r2SCAN run on KBiRu2O6 [Imm2] finished: energy of formation = -1.28 eV per atom
PBEsol run on K2Na3F5 [I4/mmm] finished: volume = 15.3 Å³ per atom
PET-OMat-S (machine-learned potential) run on AgLiS [Cmcm, no. 63] (remark: doubtful: it relaxed to a cell whose proportions differ from the given one's by over 8%) finished: lowest optical phonon at the zone centre (negative if imaginary) = 35.92 cm⁻¹
MACE-MPA-0+D3(BJ) (machine-learned potential) run on NaNO2 [Imm2, no. 44], +0.8% axial strain in the [001] direction (remark: without LO-TO splitting) finished: top optical phonon = 1324 cm⁻¹ [observed: unstrained NaNO2 (Imm2): highest zone-centre phonon = 1327 cm⁻¹ (powder, Raman)]
PBE+U run on Sr3SbFeO6 [R-3c, no. 167] finished: lattice constant a = 10.07 Å, lattice constant c = 11.44 Å
LAK run on Ca2TiSiO6 [P4/mmm, no. 123], +1% axial strain in the [110] direction finished: volume = 10.6 Å³ per atom [observed: unstrained Ca2TiSiO6 (Fm-3m): volume = 10.17 Å³/atom (diffraction)]
PBEsol run on Ti3PtAl4 [Pm] finished: energy of formation = -0.51 eV per atom
HSEsol run on cubic SrTiO3, (110) in-plane biaxial strain of -3.6% finished: computed smallest direct gap = 3.287 eV [observed: unstrained SrTiO3 (Pm-3m): smallest direct gap = 3.74 eV (photoelectrolysis quantum efficiency)]
RPBE run on GaBiAl2O6 [Pm, no. 6] finished: mean electron mass = 2.67 electron masses
SevenNet-l3i5 (machine-learned potential) run on Sb2TiFeO6 [Pmm2, no. 25] (remark: not the ground state; without LO-TO splitting) finished: top optical phonon = 873 cm⁻¹
LDA run on FeCo2NiB4 [Pm, no. 6], (010) in-plane biaxial strain of +1% finished: longest distance from Co to its first shell of neighbours = 2.127 Å, strain normal to the (010) plane = -0.967 %
LDA run on ZrGeO4 [P21/c, no. 14] finished: computed band gap = 2.53 eV
PET-OMat-S (machine-learned potential) run on GaAlSb2 [R3m, no. 160] finished: elastic constant C44 = 25.92 GPa, Poisson's ratio (Hill average) = 0.248, Vickers hardness (empirical estimate) = 4.383 GPa, longitudinal speed of sound in a polycrystal = 4.298 km/s, transverse speed of sound in a polycrystal = 2.489 km/s, elastic Debye temperature = 264.3 K [observed: Al0.5Ga0.5Sb (alloy, F-43m): Knoop hardness = 335 kgf/mm² (polycrystal)]
PBEsol run on HfSnO4 [R-3m, no. 166] finished: volume = 10.8 Å³ per atom
PBEsol run on Ba3TiSn2O9 [P-3m1, no. 164] finished: energy of formation = -2.59 eV per atom
PBEsol run on antiperovskite Fe3RhN [Pm-3m], +1% biaxial strain in the (001) plane finished: net moment = 1.63 μB per atom [observed: unstrained Fe3RhN (Pm-3m): net moment = 1.66 μB/atom (from the saturation magnetisation)]